crystal  symmetry  system  functional  remark  result  lab value
InAl5N5P  P3m1  -  PET-OMAD-S (machine-learned potential)  -  average volume per atom 12.5 Å3/atom  -
HfZrSi2O8  Pm  -  DFT (PBEsol)  -  average volume per atom 16.9 Å3/atom  -
niobium phosphide  P-6m2  at 2.5 GPa  PET-OMat-S (machine-learned potential)  -  average volume per atom 16.0 Å3/atom  -
vanadium dioxide  P2_1/c  -  PET-OMat-S (machine-learned potential)  -  average volume per atom 9.7 Å3/atom  volume = 9.84 Å³/atom (diffraction)
WNbS3Se  P3m1  -  PBE+D3(BJ)  -  crystal density 6.709 g/cc; average nearest-neighbor distance ⟨dNN⟩ 2.457 Å; lattice parameter a 3.252 Å; unit-cell edge length c 12.21 Å; mean distance between the niobium site and the 6 closest atoms 2.509 Å  -
HfFeCoNi  Pmm2  -  MACE-MPA-0 (machine-learned potential)  -  average volume per atom 13.8 Å3/atom  -
GeSc2S2Te2  -  freestanding sheet  DFT (PBEsol)  -  average nearest-neighbor distance ⟨dNN⟩ 2.645 Å; thickness between the outermost atoms 9.921 Å; lattice parameter a 3.816 Å; mean distance between the scandium site and the 6 closest atoms 2.682 Å  -
NaAgLi2H8N4  C2  +2.4% uniaxial strain along [001]  HSE06@PBE  -  calculated energy band gap 3.50 eV  -
BFN  P4/mmm  (110) biaxial strain, ε = -1%  DFT (PBEsol)  not the ground state  lattice parameter a 3.985 Å; unit-cell edge length c 8.179 Å; crystal density 6.641 g/cc; average nearest-neighbor distance ⟨dNN⟩ 2.131 Å; minimum first-shell distance around O 1.957 Å; maximum distance from O to its first-shell neighbors 2.132 Å  -
1T-platinum(IV) sulfide  P-3m1  -  DFT-LDA  doubtful: it relaxed to a cell whose proportions differ from the given one's by over 8%  lowest zone-centre optic mode frequency (negative when imaginary) 288.9 cm^-1  -
ZnNiSb2  P-3m1  -  PET-OMat-S (machine-learned potential)  -  bulk modulus 72 GPa  -
Ti3Co3SiGe2  P-62m  -  revPBE  -  formation energy per atom -0.64 eV per atom  -
Ga6Te3Se2S  -  freestanding sheet, both in-plane lattice constants changed by +2%  DFT-LDA  doubtful  ionization potential 5.73 eV  -
Bi4Se3Te3  Pm  -  MACE-MPA-0+D3(BJ) (machine-learned potential)  -  average volume per atom 30.6 Å3/atom  -
ScGa2AlO6  Cm  -  MACE-MPA-0 (machine-learned potential)  -  lowest zone-centre optic mode frequency (negative when imaginary) 104.1 cm^-1  -
TaWS2Se2  P3m1  (0001) biaxial strain, ε = -0.5%  DFT-LDA  -  calculated energy band gap 0.00 eV  -
LiAg2VO4  Pmn2_1  -  PBE+U  -  lattice parameter a 6.373 Å; b lattice parameter 6.287 Å; unit-cell edge length c 5.541 Å  -
AuTlI4  P2_1/c  (001) biaxial strain, ε = +1%  rev-vdW-DF2  -  maximum distance from I to its first-shell neighbors 2.698 Å  -
SrSiSb  R3  at 1.5 GPa  PET-MAD-S 1.6 (machine-learned potential)  -  average volume per atom 29.0 Å3/atom  -
Sr6N2BiAs  Fm-3m  on the lattice of Sr6N2BiSb  PET-OMAD-S (machine-learned potential)  -  bulk modulus 48 GPa  -
Zr2VWMn4  R-3m  -  DFT (PBEsol)  -  average volume per atom 13.7 Å3/atom  -
TiZrCrN3  I4mm  -  SevenNet-0 (machine-learned potential)  -  formation energy per atom -1.25 eV per atom  -
NaCuO  P4/mmm  -  DFT (PBE)  -  crystal density 3.854 g/cc; average nearest-neighbor distance ⟨dNN⟩ 2.034 Å; lattice parameter a 3.485 Å; unit-cell edge length c 3.638 Å; mean distance between the sodium site and the 2 closest atoms 2.464 Å  -
Na2MgCd  P6_3/mmc  -  RPBE  without LO-TO splitting  top zone-centre optical mode 176 cm^-1  -
SrPdF4  I4/mcm  -  revPBE  -  calculated energy band gap 0.95 eV  -
α-lead(II) fluoride  Pnma  (001) biaxial strain, ε = +1.2%  vdW-DF-cx  -  average volume per atom 16.2 Å3/atom  unstrained PbF2 (Pnma): volume = 15.91 Å³/atom (diffraction)
VSi5C6  P-4m2  at 10 GPa  DFT (PBEsol)  -  calculated energy band gap 0.00 eV  -
CoZrN2Cl  F222  +3.6% biaxial strain in the (001) plane  DFT (PBEsol)  -  maximum distance from Co to its first-shell neighbors 1.772 Å; lattice strain perpendicular to the (001) planes -3.349 %  -
CsPbI3  I4/mcm  -  AM05  -  me* 0.18 m₀  -
Li2AgIn  F-43m  -  DFT (PBEsol)  -  formation energy per atom -0.31 eV per atom  -
NaCaLaBr6  P312  -  DFT (PBEsol)  -  calculated energy band gap 3.83 eV  -
zirconium(IV) sulfide  P-3m1  -  vdW-DF-cx  -  lowest zone-centre optic mode frequency (negative when imaginary) 156.1 cm^-1  -